DFT results

- MoS2, sheet: HSE06 E_vac − E_CBM 4.0 eV
- tetragonal CuO2Sn (space group P4mm): PBE+D3(BJ) (remark: doubtful) ρ 5.814 g/cc, unit cell dimension c 4.134 angstrom
- InScN2 (space group P-4m2): PBE cell volume per atom 16 Å³/atom
- 2H-AgGaO2: r2SCAN lowest optical-branch frequency at the BZ center (negative for an imaginary mode) 33.06 cm⁻¹, average ε∞ 5.576, polarization-averaged long-wavelength refractive index 2.361
- TiMoGeSi3 (space group C2): PBE density of states within about 0.2 eV of the Fermi energy 0.419 states/eV per atom
- hexagonal Ge2Ir3La (space group P6/mmm): AM05 density of states within about 0.2 eV of the Fermi energy 0.344 states/eV per atom
- zincblende InN: GFN1-xTB (tight binding) (remark: without LO-TO splitting) top zone-centre optical mode 425 cm⁻¹; vs lab value: InN (F-43m): highest zone-centre phonon = 457 cm⁻¹ (film, Raman scattering)
- hexagonal PdPtSi (space group P-62m): r2SCAN cell volume per atom 14 Å³/atom